First-principles data

As1 N1 [Cm, #8] was studied in rev-vdW-DF2, where its lattice parameter a equals 6.234 Å, its unit-cell parameter b equals 3.592 Å, its D_calc equals 3.075 g/cm^3, its avg. NN distance rNN equals 1.800 Å and its lattice parameter β (conventional cell) equals 109.4 deg.
When unstrained Pt (Fm-3m) is measured, the band gap is 0 eV (a metal, no gap). face-centered cubic Pt (+1.5% biaxial strain in the (111) plane) was studied in r2SCAN+SOC, where its theoretical band gap Eg equals 0.00 eV.
Within PBEsol, Al2 Ga1 Sb3 [Imm2, #44] is found to have a volume per atom of 29.1 Å³ per atom.
Within r2SCAN, YVCu2Te4 [P2/m] (remark: without LO-TO splitting) is found to have a highest Γ-point phonon frequency of 196 cm⁻¹.
Within TM, ScTa5 [P-62m] is found to have a volume per atom of 18.9 Å³ per atom.
Within r2SCAN+rVV10, ordered Ge0.5Si0.5C [P-6m2, #187] (+0.5% uniaxial strain along [11-20]) is found to have a theoretical direct gap Eg,dir of 1.840 eV.
Ag1 Cd2 Ga1 Te4 [I-42m, #121] was studied in HSE06, where its theoretical direct gap Eg,dir equals 1.341 eV.
ordered Mo1.5W1.5Pt [C2, #5] was studied in HSEsol, where its density of electronic states g(E) within roughly 0.4 eV on either side of the Fermi level equals 0.592 states/eV per atom and its mixing enthalpy with respect to P2/m Mo3Pt and P2/m W3Pt equals -3.770 meV atom⁻¹.
Within r2SCAN+SOC, Au1 Cu1 Li1 P1 Se4 [I-4, #82] is found to have an average electron effective mass of 0.14 m₀.
Within HSE06+BSE, Nb1 O6 Sc1 Sr2 [C2/m, #12] (+3.6% shear strain between [001] and [010]) is found to have a binding energy E_bind of the lowest momentum-direct exciton of 0.621 eV and a n_BSE(589 nm) of 2.284.
Within RPA@PBEsol, Cu1 Hf1 Rh2 [P4/mmm, #123] (remark: doubtful: it includes the strain energy of another functional's geometry) is found to have an E_f of -0.67 eV/atom.
In experiments on unstrained SrO (NaCl type, Fm-3m), the smallest direct gap is 5.79 eV (single crystal, 2 K, direct gap at X point). Within sX-LDA, rock-salt SrO [Fm-3m] (+1.2% shear strain between [001] and [110]) is found to have a theoretical direct gap Eg,dir of 4.479 eV, a strain-induced change in total energy of 0.789 meV atom⁻¹ and a τ_shear of 0.714 GPa.
Within HSE06, Cu1 Ga1 Mg2 Se4 [I-42m, #121] is found to have a theoretical direct gap Eg,dir of 2.227 eV.
Within PBEsol, MgZn2AsClI2 [Pm] is found to have a compression modulus of 24 GPa.
In experiments on FeSi (P213), the bulk modulus is 172 GPa (B20, powder, X-ray diffraction in multianvil apparatus). epsilon-FeSi was studied in r2SCAN, where its compression modulus equals 245 GPa.
Mo1 S2 Se2 V1 [P3m1, #156] (at 1 GPa) was studied in LDA, where its volume per atom equals 17.4 Å³ per atom.
Experimentally, unstrained BaSi2 (Pnma) has a volume of 29.03 Å³/atom (diffraction). orthorhombic BaSi2 (-1.6% biaxial strain in the (010) plane) was studied in PBEsol, where its volume per atom equals 27.1 Å³ per atom.
Within GW (G0W0@r2SCAN), Ca1 Ge1 P2 [I-42d, #122] is found to have a theoretical band gap Eg of 1.77 eV.
Within PBEsol+D3, Hg2 Se1 Te2 Zn1 [I-4m2, #119] (remark: without LO-TO splitting) is found to have a highest Γ-point phonon frequency of 186 cm⁻¹.
Na2MgGeTe4 [I-4] was studied in PBEsol (remark: without LO-TO splitting), where its highest Γ-point phonon frequency equals 279 cm⁻¹.
Within PBEsol, ordered InP0.8Sb0.2 [I-4, #82] (on the lattice of In5As4Sb) (remark: without LO-TO splitting) is found to have a highest Γ-point phonon frequency of 291 cm⁻¹.
MgIn2ZrN4 [I-42m] was studied in r2SCAN+D3(BJ)-ATM, where its average electron effective mass equals 0.33 m₀.
C3 Ta3 V1 W2 [P3m1, #156] was studied in HSE06, where its volume per atom equals 12.7 Å³ per atom.
C2 N3 Nb3 Ta2 [P-6m2, #187] was studied in PBEsol (remark: without LO-TO splitting), where its highest Γ-point phonon frequency equals 696 cm⁻¹.
Within PET-OMat-S (machine-learned potential), Ag1 Cd1 Cu1 Pb1 Se4 [I-4, #82] is found to have a G_VRH of 13.95 GPa, a modulus of elasticity (Hill average) of 37.97 GPa, an elastic tensor component C11 of 57.02 GPa, an elastic tensor component C12 of 41.60 GPa, an elastic tensor component C13 of 39.50 GPa and an elastic tensor component C33 of 54.44 GPa.
Hg1 Na2 S4 Si1 [I-42m, #121] was studied in MACE-MPA-0 (machine-learned potential), where its E_f equals -0.76 eV/atom.
Cd1 Mg1 S4 Zn2 [R3m, #160] (-3.6% uniaxial strain along [11-20]) was studied in LDA, where its strain-induced change in total energy equals 5.840 meV atom⁻¹ and its axial stress under uniaxial loading (tensile positive) equals -2.539 GPa.
Bi4 Pd3 Pt1 Y4 [P-43m, #215] was studied in PET-OMat-S (machine-learned potential), where its lowest zone-centre optic mode frequency (negative when imaginary) equals 74.15 cm⁻¹.
Within r2SCAN, Ba1 Mg1 O1 Pb2 [P4/mmm, #123] is found to have a volume per atom of 27.4 Å³ per atom.
Bi1 Nb1 Rh1 [F-43m, #216] was studied in PBEsol+DMFT, where its theoretical band gap Eg equals 0.00 eV.
Within LDA, Cr3 N2 [R-3m, #166] (-1.6% uniaxial strain along [1-100]) is found to have a density of electronic states g(E) within roughly 0.2 eV on either side of the Fermi level of 0.766 states/eV per atom.
Ag5 Sr1 [P6/mmm, #191] was studied in CHGNet 0.3.0 (machine-learned potential), where its lowest zone-centre optic mode frequency (negative when imaginary) equals 17.19 cm⁻¹.